Task: estimate the DFT (r2SCAN) result for YAg2In (Fm-3m).
Answer: lattice parameter a 6.953 angstrom
In experiments on it, a = 6.914 Å (diffraction).

Task: estimate the r2SCAN on HSE06 geometries result for a nitrogen–vacancy defect pair (N<sub>O</sub>–V<sub>O</sub>) in monoclinic zirconium dioxide (charge 0, spin 1/2, on the O site with 4 Zr at a mean 2.21 Å and the O site with 3 Zr at a mean 2.09 Å, about C1 symmetry, nucleus: O with 3 Zr at 2.06 to 2.15 Å, 3.61 Å from the atom with the most spin).
Answer: e²qQ/h for ¹⁷O 0.79 MHz and spin-up minus spin-down electron count in the atom's Voronoi cell 0.040 electrons

Task: estimate the rev-vdW-DF2 result for BF<sub>3</sub> on clean Rh(111) (coverage 1.01 per nm², intact) (remark: the same calculation in r2SCAN+rVV10 missed its lab check).
Answer: E<sub>ad</sub> (negative values indicate attraction to the surface) -0.21 eV

Q: What does r2SCAN+rVV10 give for Ir_3 cluster on monolayer WS<sub>2</sub> (lowest form found, unreacted with the surface) (remark: this method missed its lab check)?
A: The island binding energy per atom with respect to well-separated adatoms (> 0 if bound) is 1.17 eV, the excess energy per atom relative to the bulk metal is 3.61 eV and the cohesive energy per atom of the adsorbed cluster, including its bonding to the surface, vs. free atoms (positive = bound) is 3.97 eV.

Task: estimate the PBEsol on rescaled r2SCAN geometries result for a free-standing 4 nm thick (111) film of Ir (Fm-3m) (18 atomic layers) (remark: this method missed its lab check on elements' work functions).
Answer: workfunction ϕ 5.63 eV

Q: What does scalar-relativistic ωB97M-V give for a two-atom system of uncharged He and Tc in free space (lowest electronic state found, head-on collision, by centre-of-mass energy) (remark: not checked against measurements)?
A: The r<sub>min</sub>(E = 1000 eV) is 0.2653 angstrom and the r<sub>min</sub>(E = 3000 eV) is 0.1491 angstrom.

Task: estimate the DFT (r2SCAN) result for an In atom (bonded to 5 O; 2.82 Å from the defect) at an O vacancy holding two H (charge +2; as one H on metal and a hydroxyl; the missing O was bonded to 3 In and 1 Ga; nearest metals Ga at 1.8 Å, In at 2.3 Å, In at 2.3 Å, In at 2.3 Å and In at 3.5 Å) in amorphous In-Ga-Zn-O (In:Ga:Zn = 5:1:3) (remark: not checked against measurements; a learned potential made the glass; without the cell's charged background, about 0.2 eV higher per unit of positive charge; with the core hole its sign may differ).
Answer: In 1s binding energy shift without final-state effects, relative to the In average in the defect-free film 0.28 eV and initial-state indium 1s core-electron binding energy minus that of the same atom without the defect -0.05 eV

Task: estimate the r2SCAN+rVV10 with PBEsol's Born charges and ε∞ result for a (001) superlattice of rutile TiO2 and SnO2 (3 and 1 cation planes in turn, stress-free, space group Imma, the ideal rutile cell's axes a ≤ b, single domain at 0 K and fixed strain) (remark: this method missed its lab check; undoped rutile TiO2 comes out much too soft).
Answer: dielectric constant perpendicular to the layers from a finite difference between ±1 MV/cm 146, out-of-plane ΔP at E = 1 MV/cm 12.87 μC/cm² and dielectric energy density under a field of 1 MV/cm applied normal to the layers 6.00 J/cm³

Task: estimate the PW6B95-D3(BJ)//ωB97X-D3(BJ) result for the pre-reaction complex of the gas-phase reaction Si(CH<sub>3</sub>)<sub>3</sub>(OCH<sub>3</sub>) + Si(OH)(NH<sub>2</sub>)<sub>3</sub> → Si(CH<sub>3</sub>)<sub>3</sub>(OSi(NH<sub>2</sub>)<sub>3</sub>) + CH<sub>3</sub>OH (singlet; second reactant: a molecular model of a silanol on nitride; surface modeled: silicon nitride) (remark: not checked against measurements).
Answer: enthalpy relative to the separated reactants at 298 K -28.1 kJ/mol

Q: What does ωB97M-V//r2SCAN+rVV10 give for the reaction O-H* + BCl3 → O-BCl2* + HCl on amorphous HfO2 with 6.7 OH per nm² (1.19 nm² cell) (remark: r2SCAN+rVV10 missed its lab check on barriers; includes a surface proton's move; one patch of a glass that a learned potential made; the products lie above the transition state; the saddle covers only an earlier part of the step)?
A: The ΔE‡ (from the adsorbed state) is 0.34 eV.

Q: What does hybrid DFT (HSE06) give for O-site N in amorphous In-Zn mixed oxide ([In]:[Zn] = 5:1) (at an O site originally bonded to Zn at 1.86 Å, Zn at 1.98 Å, In at 2.04 Å) (remark: a learned potential made the glass; not checked against measurements, and a related check on crystals missed; one site in one model)?
A: The V_O filling energy per ½N<sub>2</sub> (charge 0 vacant, -1 occupied, ε<sub>F</sub> at the CBM, negative if energy is released) is 2.74 eV and the V_O filling energy per ½N<sub>2</sub> (charge +2 vacant, -1 occupied, ε<sub>F</sub> at the CBM, negative if energy is released) is 2.12 eV.

Q: What does ωB97M-V without VV10//ωB97X-D3(BJ) give for gaseous Zn(dmae)2 (name: bis(2-dimethylaminoethoxo)zinc)?
A: The total dipole moment is 4.20 D.

Task: estimate the ωB97M-V/SMD//B3LYP-D4 result for the Si(NH<sub>2</sub>)F<sub>2</sub>-NHSiH<sub>3</sub> + H<sub>3</sub>O⁺ acid hydrolysis reaction in water (Si–N cleavage, silicon nitride cluster model) (3 further explicit waters, etchant at 1 mol/L, associative path) (remark: this method missed its lab check; the change with temperature is unreliable; probably overstates the barrier, as another protonated group would leave first; ωB97M-V's Si-N barriers are far below those from measured etch rates).
Answer: ΔG‡ at 80 °C (maximum rise in G from the reactants or any prior minimum) 47.0 kJ/mol, decadic logarithm of the Eyring–Polanyi rate per bond in s⁻¹ at 80 °C with etchant at 1 mol dm⁻³ 5.9, ΔG‡ at 160 °C (maximum rise in G from the reactants or any prior minimum) 60.4 kJ/mol and decadic logarithm of the Eyring–Polanyi rate per bond in s⁻¹ at 160 °C with etchant at 1 mol dm⁻³ 5.7

Q: What does r2SCAN+rVV10//rev-vdW-DF2 give for Al(C<sub>2</sub>H<sub>5</sub>)<sub>3</sub> on Al-terminated θ-CuAl<sub>2</sub>(001) with 21.9 preadsorbed Cu atoms per nm² (1.46 nm² cell) (remark: the same calculation in rev-vdW-DF2 missed its lab check on clean surfaces; the surface itself rearranges; the layer rearranges into a lower form than its reference; an adsorbed state may be short-lived; the layer has a lower arrangement that the search missed; the layer is metastable)?
A: The adsorption energy, with more negative values meaning stronger binding is -2.56 eV and the adsorption energy relative to that on the clean surface (positive = destabilized) is -1.22 eV.

Task: estimate the r2SCAN+rVV10//rev-vdW-DF2 result for an adlayer of atomic F on Si-terminated CoSi2(111) (1.12 nm² cell) (remark: not checked against measurements; the surface itself rearranges; the thin slab's top layer has slid).
Answer: average formation energy per adsorbate with respect to F<sub>2</sub> gas, 8.1 adsorbates/nm² -4.28 eV

Q: What does r2SCAN+rVV10 give for pyridine adsorbed on bare Si0.5Ge0.5(100), with buckled dimers (p(2×2)) (coverage 0.82 per nm², intact) (remark: one random arrangement of the alloy)?
A: The sum of the net atomic Bader charges over the adsorbate is -0.11 e and the adsorbate-induced shift of the vacuum level is -1.28 eV.

Task: estimate the PBE0-D3(BJ)//ωB97X-D3(BJ) result for dissociative electron capture by Rh(NH<sub>2</sub>)(OAc)<sub>2</sub> in the gas phase giving Rh(NH<sub>2</sub>)(OAc) + OAc⁻ (remark: not checked against measurements).
Answer: thermodynamic energy threshold E<sub>thr</sub> at 0 K 0.01 eV

Task: estimate the B2GP-PLYP-D3(BJ)//ωB97X-D3(BJ) result for the gas-phase dissociative ionization e⁻ + Hf(MeCp)(NMe2)2 → Hf(MeCp)(NMe2) + NMe2⁺ + 2 e⁻ (remark: not checked against measurements; a ground state's spin is unsure; the ion is taken intact, though it has a lower isomer).
Answer: thermodynamic energy threshold E<sub>thr</sub> at 0 K 12.89 eV

Q: What does LAK give for Sc<sub>2</sub>Pt<sub>3</sub>Si<sub>2</sub> (Pbam, #55) (r2SCAN structure, axes c < a < b)?
A: The Sharvin conductance per unit area through the (111) plane is 0.156 ×10¹⁵ S/m².

Task: estimate the ωB97X-D3(BJ) result for gaseous Ir(NMe2)3⁺ (doublet, cation of: tris(dimethylamido)iridium).
Answer: net Hirshfeld charge on the Ir atom 0.56 e, Hirshfeld charge per dimethylamido ligand 0.15 e, Hirshfeld spin population on the Ir atom 0.90 and net Hirshfeld spin per N(CH3)2 fragment 0.04

Q: What does r2SCAN with half a core hole give for an O atom (neighbours Ga at 1.83 Å (which has 4 O), Ga at 1.87 Å (4 O), In at 2.09 Å (5 O)) in amorphous In-Ga oxide (In:Ga = 1:1) (defect-free, quenched sample 3, 1 eV broadening, energy scale calibrated to ZnO's measured peak) (remark: not checked against measurements; a learned potential made the glass)?
A: The O K-edge σ<sub>abs</sub> at peak 1 of 3 is 0.97 Mb, the O K-edge XAS peak cross-section (peak 2 of 3) is 1.66 Mb and the O K-edge XANES peak cross-section (peak 3 of 3) is 0.42 Mb.

Q: What does DFT (PBEsol) give for wurtzite GaN with Zn on 8.33% of the cation sites and Ti on 8.33% of the cation sites (stress-free, one quasi-random Ga40Zn4Ti4N48 cell) (remark: not checked against measurements)?
A: The low-frequency dielectric constant for E ⊥ c, clamped cell is 11.10 and the ε<sub>33</sub>^S (static) is 13.12.

Task: estimate the optB88-vdW//rev-vdW-DF2 result for OH* on Co/Si-terminated CoSi(100) (1.17 nm² cell) (remark: not checked against measurements).
Answer: mean energy of formation per adsorbate from H<sub>2</sub>O(g) and H<sub>2</sub>(g) at 0.9 per nm² -0.91 eV, mean energy of formation per adsorbate from H<sub>2</sub>O(g) and H<sub>2</sub>(g) at 3.4 per nm² -0.89 eV and mean energy of formation per adsorbate from H<sub>2</sub>O(g) and H<sub>2</sub>(g) at 5.1 per nm² -0.86 eV

Task: estimate the RPBE on r2SCAN geometries result for silver diffusing by the vacancy mechanism in TaSi<sub>2</sub> (tantalum disilicide) (P6<sub>2</sub>22, #180) (on Ta's site, paired with a vacancy of Ta, rich limits set by the pure elements or spontaneous vacancies, ignoring other compounds) (remark: the same calculation in r2SCAN missed its lab check; an upper bound; a lower path may be missing; diffusion in real samples may be far faster).
Answer: E<sub>a</sub> for diffusion, equilibrium c<sub>v</sub>, Ta-rich 8.11 eV and E<sub>a</sub> for diffusion, equilibrium c<sub>v</sub>, Si-rich 6.77 eV